Calculated properties

Task: estimate the HSE result for GeSc$_2$Te$_4$ in I-4m2 (remark: doubtful: it includes the strain energy of another functional's geometry).
Answer: formation energy -0.96 eV/atom

Task: estimate the SCAN result for InGaAl3P5 in R3m (+2.4% biaxial strain in the (0001) plane).
Answer: computed smallest direct gap 1.446 eV

Q: What does GGA-PBEsol give for FePt$_3$Ni$_{12}$ in P4/mmm (at 2 GPa)?
A: The computed band gap is 0.00 eV.

Task: estimate the rVV10 result for C$_2$H$_6$O$_6$ in P2$_1$/c (at 3 GPa).
Answer: volume 7.5 Å³/atom
In the lab, C2H6O6 (P21/c) at ambient pressure shows a volume of 8.74 Å³/atom (100 K, diffraction).